Q: What does anisotropic Eliashberg theory in PBEsol give for CaLi [Pm-3m]?
A: The anisotropic Eliashberg T_c is 0.0 K.

Task: estimate the r2SCAN result for Be5Pd [F-43m].
Answer: formation energy -0.32 eV per atom

Q: What does r2SCAN+rVV10 give for FeNaSe2 [C2/c]?
A: The ρ_calc is 4.13 g/cm³ and the cohesive energy is 3.63 eV per atom.

Task: estimate the r2SCAN result for ZnSiO3 ilmenite.
Answer: ρ_calc 5.24 g/cm³, ΔE vs. competing phases 115 meV atom⁻¹ and cohesive energy 5.31 eV per atom
Measurements on ZnSiO3 (R-3) find a density of 5.253 g/cm³ (ilmenite, X-ray density, powder X-ray diffraction).

Task: estimate the r2SCAN result for PtMgGe [Pnma].
Answer: ρ_calc 9.51 g/cm³, ΔE vs. competing phases -5 meV atom⁻¹, cohesive energy 4.40 eV per atom and density of states at the Fermi level 0.29 per eV per atom

Task: estimate the r2SCAN+rVV10 result for CaNaP [P-62m].
Answer: ρ_calc 2.15 g/cm³ and cohesive energy 3.18 eV per atom

Task: estimate the isotropic Eliashberg theory in PBEsol result for Bi4Nb [P4/mcc].
Answer: superconducting critical temperature T_c from the isotropic Eliashberg equations 0.9 K

Q: What does r2SCAN give for SnZr4C3 [R-3m]?
A: The magnetization M is 0.00 μ_B/atom.

Task: estimate the r2SCAN result for HgCaO2 [R-3m].
Answer: volume per atom 17.3 A^3/atom

Q: What does r2SCAN give for RuB [Cmcm]?
A: The magnetization M is 0.00 μ_B/atom.

Q: What does r2SCAN give for MnTiAs [Pnma]?
A: The magnetization M is 0.69 μ_B/atom.

Task: estimate the r2SCAN result for MgNa2P [P4/nmm].
Answer: magnetization M 0.00 μ_B/atom

Q: What does r2SCAN+rVV10 give for InSb2Se4Br [R3m]?
A: The volume per atom is 27.6 A^3/atom.
In experiments on InSb2Se4Br (C2/m), the volume is 27.35 Å³/atom (293 K, diffraction).

Q: What does r2SCAN give for AgZn2 [Fd-3m]?
A: The volume per atom is 15.0 A^3/atom.

Q: What does PBEsol give for Ca2SrPN [Cc]?
A: The volume per atom is 21.9 A^3/atom.

Q: What does HSE06 give for GaAuGeSe4 [I-4]?
A: The calculated band gap is 1.60 eV.

Task: estimate the r2SCAN result for Cs2Te2O5 [Imm2].
Answer: ρ_calc 4.94 g/cm³, ΔE vs. competing phases 26 meV atom⁻¹ and cohesive energy 3.67 eV per atom

Task: estimate the r2SCAN result for NaPF6 [Fm-3m].
Answer: magnetization M 0.00 μ_B/atom

Q: What does r2SCAN give for fluorite-type Al2Cu?
A: The magnetization M is 0.00 μ_B/atom.

Task: estimate the rev-vdW-DF2 result for HgPb2Br6 [P-1].
Answer: volume per atom 33.1 A^3/atom

Q: What does r2SCAN give for Mn5CaAs4 [C2/m]?
A: The ρ_calc is 5.05 g/cm³ and the cohesive energy is 3.61 eV per atom.

Task: estimate the r2SCAN+rVV10, for the best-conducting or the mean polarisation result for ThGaN [P4/nmm].
Answer: lowest plasmon energy for the electric field along the most conductive direction or averaged over directions 3.08 eV

Q: What does r2SCAN+rVV10 give for Rb2MgTiO4 [Cc]?
A: The ρ_calc is 3.74 g/cm³, the ΔE vs. competing phases is 41 meV atom⁻¹ and the cohesive energy is 5.20 eV per atom.

Q: What does r2SCAN+D4 give for TiZrCl4 [P-6m2]?
A: The calculated band gap is 0.45 eV.

Q: What does HSE06 give for AgLuSe2 [P3m1]?
A: The volume per atom is 25.8 A^3/atom.

Q: What does r2SCAN give for Cu5CsS3 [Pmma]?
A: The volume per atom is 18.7 A^3/atom.
In the lab, Cu5CsS3 (Pmma) shows a volume of 18.95 Å³/atom (diffraction).

Q: What does HSE06+D3 give for Al3ZnLiAs4 [P6_3mc]?
A: The calculated band gap is 2.10 eV.

Q: What does HSE06 give for KBH4 [F-43m]?
A: The calculated band gap is 7.57 eV.

Q: What does an optimally tuned hybrid (PBE-based) give for NaGe2H3O [P-3m1]?
A: The tuned fraction of short-range exact exchange is 46.6 % and the quadratic spread of the Wannier function used to tune the functional is 0.93 Å².

Q: What does r2SCAN give for CaSiO3 [Cmcm]?
A: The high-frequency relative permittivity is 2.71, the lowest optic-mode frequency ω_opt,min is 81 cm^-1, the highest Γ-point phonon frequency including LO–TO splitting is 1175 cm^-1 and the reciprocal effective permittivity for polarons (1/ε∞ − 1/ε0) is 0.253.

Q: What does r2SCAN+rVV10, from the optical spectrum give for Ga3PtBa [I4mm]?
A: The Drude plasma frequency is 5.18 eV.

Q: What does r2SCAN give for Zn3SrO4 [P6_3mc]?
A: The formation energy is -1.90 eV per atom.